* tetragonal Y₂ScBN₄ [No. 119]: HSE06 calculated minimum direct band gap 0.562 eV
* tetragonal TiCo₂Al₅ [No. 139]: BEEF-vdW N(E) within ~0.2 eV of E_F 0.547 states/eV per atom
* triclinic C₄H₈N₂O₂Se [No. 2], -3% [010] uniaxial strain: r²SCAN+D3(BJ) (remark: doubtful) electron effective mass m* 3.72 m0
* C13H11Br2N2Sb [Cm], +0.8% biaxial strain in the (001) plane: PBEsol E_strained − E_unstrained 0.043 meV/atom, average in-plane stress (tensile positive) 0.063 GPa
* tetragonal V₈Au [No. 139]: MACE-MPA-0 (machine-learned potential) ΔH_f 0.0 eV per atom
* rhombohedral ordered Hg₀.₂Zn₀.₈S₀.₄Te₀.₆ [No. 160]: PET-OMAD-S (machine-learned potential) elastic stiffness c44 19.02 GPa, Poisson's ratio (Voigt–Reuss–Hill average) 0.321, isotropic aggregate V_P 3.687 km/s, transverse wave speed c_T in a polycrystalline solid 1.894 km/s, θ_D from elastic constants 214.6 K
* trigonal HgB₂C₈N₈ [No. 164], pressure: 1 GPa: HLE16 (remark: doubtful) harmonic mean of the directional hole effective masses 3.317 m0
* monoclinic GdNbO₄ [No. 15], +2% uniaxial deformation along [010], cell otherwise fixed: PBEsol (remark: doubtful) electron effective mass m* 3.70 m0
* orthorhombic MnMoAs₂ [No. 31], 90° magnetic spiral: HSE06 calculated E_gap 0.0 eV
* MgZr4N5 [Immm]: HSE06 volume per atom 12 Å³/atom
* KRbSe2O8F2 [P1], -1% biaxial strain in the (010) plane: PBEsol volume per atom 17 Å³/atom
* monoclinic ordered Mg₀.₅Zn₀.₅SnP₂O₈ [No. 12], -1.5% isotropic strain within the (001) plane: r2SCAN lattice parameter a 14.88 Å, unit-cell edge length b 5.196 Å, c 7.960 Å, ρ_calc 4.375 g cm⁻³, mean nearest-neighbour (NN) spacing 1.599 Å, shortest bond length from O to its first coordination sphere 1.478 Å
* trigonal Ti₂CoPd₂Si₄ [No. 164], +0.8% [112̄0] uniaxial strain: LDA calculated E_gap 0.0 eV
* trigonal WMo₂S₂Se₂Te₂ [No. 156]: LDA calculated E_gap 0.0 eV
* triclinic C₃H₃N₇O₃ [No. 2], +1.6% isotropic strain within the (100) plane: CAM-B3LYP calculated E_gap 7.5 eV
* rhombohedral Cd₂Zn₅Te₇ [No. 160]: OFR2 calculated minimum direct band gap 1.037 eV
* MgFeIrSn [F-43m]: PBEsol volume per atom 15 Å³/atom
* cubic FeIn₁₂ [No. 204]: SevenNet-l3i5 (machine-learned potential) (remark: without LO-TO splitting) highest-frequency Γ mode without LO–TO splitting 104 1/cm
* cubic MnBiO₃ [No. 221]: SevenNet-0 (machine-learned potential) volume per atom 12 Å³/atom
* hexagonal NaSnBi [No. 186]: PBEsol volume per atom 33 Å³/atom
* ScHfIrCo [F-43m]: r2SCAN calculated E_gap 0.0 eV
* rhombohedral Bi [R-3m]: LDA (remark: doubtful: the k-mesh, or the interpolation on it, may be too coarse) N(E) within ~0.2 eV of E_F 0.099 states/eV per atom
* Heusler MnFe₂Si, +1% isotropic strain within the (001) plane: LDA magnetic moment 0.7 μB/atom; vs observed: unstrained MnFe2Si (Fm-3m): saturation moment per atom = 0.575 μB (saturation magnetization)
* Bi3SbSTe5 [R3m]: MGGAC calculated E_gap 0.9 eV
* tetragonal Ti₄Mo₃ [No. 139], constrained to the V₄Mo₃ lattice: r2SCAN N(E) within ~0.2 eV of E_F 1.253 states/eV per atom
* tetragonal Rb₂CdGeSe₄ [No. 82], constrained to the K₂CdGeSe₄ lattice: HSE06 strong-absorption onset (α = 10 μm⁻¹) 3.394 eV, reflectivity at 589 nm 15.84 %, n(589 nm) 2.322, extinction coefficient k at 589 nm 0.000, n(193 nm) 2.424, extinction coefficient k at 193 nm 1.449
* triclinic C₅H₆N₂O₄ [No. 2], pressure: 3 GPa: rVV10 calculated E_gap 3.0 eV
* rhombohedral BaAl₂TiO₆ [No. 146], R3 configuration, 67% heteroatomic pairs: MACE-MPA-0 (machine-learned potential) transverse wave speed c_T in a polycrystalline solid 3.221 km/s, θ_D from elastic constants 446.2 K
* Ga5Al2P5Sb2 [R3m]: PBEsol volume per atom 23 Å³/atom
* trigonal Ta₃CrW₂C₃ [No. 156]: HSE06 N(E) within ~0.2 eV of E_F 0.274 states/eV per atom
* monoclinic ordered Ba₀.₅Sr₀.₅PbSe₂ [No. 10]: PBEsol (remark: without LO-TO splitting) highest-frequency Γ mode without LO–TO splitting 147 1/cm
* monoclinic C₆H₄ClNO [No. 4], pressure: 1 GPa: LDA (remark: doubtful) electron effective mass m* 5.23 m0